We ran GGA-PBEsol on hexagonal Hg2NCl (No. 194) and found that its single-crystal elastic constant C13 is 48.01 GPa, its single-crystal elastic constant C33 is 96.75 GPa, its single-crystal elastic constant C44 is 6.83 GPa, its Poisson's ratio (Hill) is 0.422, its polycrystalline longitudinal sound velocity is 3.188 km/s and its transverse acoustic velocity vT in polycrystalline form is 1.171 km/s.

When gamma-glycine (C2H5NO2) (P31) (at 2 GPa) is calculated with rVV10, the atomic volume is 7.3 Å³ per atom. Experimentally, C2H5NO2 (P32) at ambient pressure has a volume of 7.80 Å³/atom (173 K, diffraction).